Q: What does HSE06 hybrid DFT give for Sn_Al in CuAlSSe (#24) (1/8 substitution) (remark: doubtful: it includes the strain energy of another functional's geometry)?
A: The substitution energy is 2.96 eV.

Task: estimate the HSE06 hybrid DFT result for Ni substituting for Pd in CaYRhPd (F-43m) (1 in 8) (remark: doubtful: it includes the strain energy of another functional's geometry).
Answer: substitution energy 1.50 eV

Q: What does DFT (PBEsol) give for Ti substituting for Ta (site 3 of 3) in Ta3NbMo4 (P4/mmm) (1 in 12)?
A: The substitution energy is 0.24 eV.

Q: What does BLYP give for neutral Vac_C (next to 6 Hf) in Hf3ZrC2N2 (#160) (supercell of 32 atoms)?
A: The density of states within about 0.4 eV of the Fermi level is 0.256 states/eV per atom.

Q: What does HISS give for a (0 1 0) slab of Ca2AlSi (#38) (t_film = 19.9 Å)?
A: The work function is 3.41 eV.

Q: What does r2SCAN meta-GGA give for Cu_Ni in CaNi2Zn3 (#191) (1/12 substitution)?
A: The substitution energy is 0.31 eV.

Task: estimate the HSE06 hybrid DFT result for Pd substituting for Au (8-fold site) in CaAu5 (P6/mmm) (1 in 30) (remark: doubtful: it includes the strain energy of another functional's geometry).
Answer: substitution energy -0.63 eV

Task: estimate the r2SCAN meta-GGA result for neutral Vac_I (2-fold site) in RbMnI3 (#2) (supercell of 30 atoms) (remark: doubtful).
Answer: calculated widest gap near the Fermi level 1.483 eV

Task: estimate the rSCAN result for AgAlSTe (Cc) (remark: doubtful: it includes the strain energy of another functional's geometry).
Answer: formation energy -0.66 eV/atom

Q: What does r2SCAN meta-GGA give for Sr_Ba in BaMgAu (#187) (1/8 substitution)?
A: The density of states within about 0.4 eV of the Fermi level is 0.727 states/eV per atom.

Q: What does DFT (PBEsol) give for a (1 1 0) slab of V2Al3 (#213) (t_film = 9.4 Å)?
A: The work function is 4.29 eV.

Q: What does rigid-ion Morse (force field) give for CaMgTi2O6 (Pmn21)?
A: The bulk modulus is 182 GPa.

Task: estimate the PET-OMAD-S (machine-learned potential) result for Y2Hf2N3 (#12).
Answer: volume 14.8 Å³/atom

Task: estimate the MACE-MPA-0 (machine-learned potential) result for neutral Vac_Si (site 2 of 2) in SnSi2Ge3 (#186) (36-atom simulation cell, with respect to the elemental phases).
Answer: formation energy 0.27 eV

Task: estimate the MACE-MPA-0 (machine-learned potential) result for Hg_Zn (site 1 of 2) in MgCd4Zn2Te7 (#44) (1/4 substitution).
Answer: substitution energy 0.56 eV

Q: What does rev-vdW-DF2 give for SbP3 (R3m)?
A: The volume is 21.9 Å³/atom.

Task: estimate the TPSS result for a (0 1 0) slab of germanium(IV) sulfide (#43) (t_film = 20.7 Å).
Answer: electron affinity 4.44 eV

Q: What does DFT (PBEsol) give for neutral Ti_Ta (site 2 of 4) in Ta5Ti3C8 (#21) (supercell of 32 atoms)?
A: The density of states within about 0.4 eV of the Fermi level is 0.294 states/eV per atom.

Q: What does r2SCAN+D3(BJ) give for Nb2WS6 (#12)?
A: The formation energy is -1.09 eV/atom.

Q: What does r2SCAN meta-GGA give for the (100) surface of Ir2Si (Pnma) (10.5 Å film)?
A: The work function is 4.93 eV.

Q: What does vdW-DF give for the (0001) surface of Au2In3 (P63/mmc) (6.6 Å film)?
A: The density of states within about 0.2 eV of the Fermi level is 0.375 states/eV per atom.

Task: estimate the HSE06 hybrid DFT result for the (10-10) surface of In3PAs2 (P-3m1) (3.4 Å film).
Answer: calculated band gap 0.00 eV
Measurements on bulk In3PAs2 (alloy, F-43m) find a band gap of 0.7 eV (0 K, transmission edge and photoluminescence).

Q: What does MACE-MPA-0 (machine-learned potential) give for CuIn2Te4 (P-42m) (remark: doubtful: it relaxed to a cell whose proportions differ from the given one's by over 8%)?
A: The volume is 33.9 Å³/atom.

Q: What does r2SCAN meta-GGA give for the (110) surface of La2Rh2Ga (Cmce) (5.1 Å film)?
A: The density of states within about 0.2 eV of the Fermi level is 0.825 states/eV per atom.